Calculated properties

Within HSE06@PBE, GeSi2O6 (space group C2) (+1.5% biaxial strain in the (010) plane, other dimensions held) is found to have a calculated smallest direct gap of 6.394 eV.
Within GLLB-SC, Ca2WMoO8 (space group C2) (+1% biaxial strain in the (010) plane) is found to have a calculated smallest direct gap of 5.366 eV.
Within hybrid DFT (HSE06), Ga3Al3As5Sb (space group P3m1) is found to have a calculated smallest direct gap of 0.515 eV.
Within PBE0, Cu2InGaO4 (space group P-6m2) is found to have a calculated smallest direct gap of 3.422 eV.
SrPbPI (space group Pmm2) was studied in GLLB-SC, where its calculated smallest direct gap equals 1.857 eV.
Within DFT-PBE, Na2Li2OSe (space group R-3m) is found to have a calculated smallest direct gap of 1.099 eV.
Al3InN4 (space group Pm-3m) was studied in hybrid DFT (HSE06), where its calculated smallest direct gap equals 4.754 eV.
Within HSE06@PBE, Li2TaNbO6 (space group R3) (-0.75% biaxial strain in the (11-20) plane) is found to have a calculated smallest direct gap of 5.515 eV.
Within GW (G₀W₀@PBEsol), lead(II) chloride (space group Fm-3m) (-3% uniaxial strain along [110]) is found to have a calculated smallest direct gap of 5.024 eV. Measurements on PbCl2 (Pnma) find a band gap of 4.86 eV (probably a direct gap, at an unstated temperature, from optical spectra, on microcrystals embedded in NaCl).
Within HSE06@PBE, Mg6CdZnSe8 (space group Cmmm) (-1% biaxial strain in the (100) plane) is found to have a calculated smallest direct gap of 1.225 eV.
SnSiO4 (space group P21) was studied in DFT-PBE, where its calculated smallest direct gap equals 3.189 eV.
BaPbZr2O6 (space group Cm) was studied in HSE06@PBE, where its calculated smallest direct gap equals 5.128 eV.
Within HSEsol, PbGeO2 (space group Cm) (on the lattice of SnGeO2) is found to have a calculated smallest direct gap of 2.281 eV.
LaYIn2O6 (space group P3m1) (at 3 GPa) was studied in HSE06@PBE, where its calculated smallest direct gap equals 3.015 eV.
Ga2AlPAs2 (space group Imm2) was studied in DFT (r2SCAN), where its calculated smallest direct gap equals 1.612 eV.
Within HSE06@PBE, LuGaO3 (space group C2/m) is found to have a calculated smallest direct gap of 5.042 eV.
Within DFT-PBEsol, Cd5Se2Te3 (space group Cm) is found to have a calculated smallest direct gap of 0.449 eV.
In2GaAlAs4 (space group Pm) (+1.5% biaxial strain in the (100) plane) was studied in hybrid DFT (HSE06), where its calculated smallest direct gap equals 0.579 eV.
A sheet of As4Se3S3 (+1% uniaxial strain along a shortest lattice vector) was studied in hybrid DFT (HSE06), where its calculated smallest direct gap equals 3.101 eV.
K4ZnBiAs (space group R3m) (+0.5% biaxial strain in the (10-10) plane) was studied in DFT (r2SCAN), where its calculated smallest direct gap equals 0.896 eV.
Ag5PS4I2 (space group Amm2) was studied in HSE06@PBE, where its calculated smallest direct gap equals 2.432 eV.
NaCl-type cuprous bromide was studied in GW (G₀W₀@PBE), where its calculated smallest direct gap equals 2.160 eV. In the lab, CuBr (γ, F-43m) shows a band gap of 2.91 eV (298 K, direct).
In2TeSe (space group Cm) (-2.4% uniaxial strain along [100]) was studied in HSE06@PBE, where its calculated smallest direct gap equals 0.872 eV.
Within HSEsol, Ba2CaB2O6 (space group C2/m) (-1% biaxial strain in the (001) plane) is found to have a calculated smallest direct gap of 5.745 eV.
Hg4ZnS5 (space group R3m) (-1.6% biaxial strain in the (10-10) plane) was studied in PBE0+D3(BJ)-ATM, where its calculated smallest direct gap equals 1.252 eV.
Cd2Zr2P3Cl3 (space group C2/m) was studied in hybrid DFT (HSE06), where its calculated smallest direct gap equals 1.502 eV.
Zn4SnGeSi2N8 (space group P1) was studied in HSE06@PBE, where its calculated smallest direct gap equals 3.291 eV.
Within HSE06@PBE, NaNbO3 (space group R3c) (+1.5% uniaxial strain along [0001], other dimensions held) is found to have a calculated smallest direct gap of 4.769 eV. Experimentally, unstrained NaNbO3 (Pbcm) has a smallest direct gap of 4.45 eV (295 K, spectroscopic ellipsometry).
Within DFT-PBEsol, Cu3In2AlO6 (space group C2/m) (+3% biaxial strain in the (010) plane) is found to have a calculated smallest direct gap of 0.997 eV.
Within PBE+D3(BJ), ZrPCl (space group P3m1) (+2.4% biaxial strain in the (0001) plane) is found to have a calculated smallest direct gap of 1.903 eV.
Within GW (G₀W₀@PBE), lanthanum scandate (space group P3m1) is found to have a calculated smallest direct gap of 5.424 eV. Experiment gives LaScO3 (Pnma) a band gap of 6.0 eV (onset of optical conductivity).
Pb2ZrGeN4 (space group Cm) was studied in DFT (r2SCAN), where its calculated smallest direct gap equals 2.620 eV.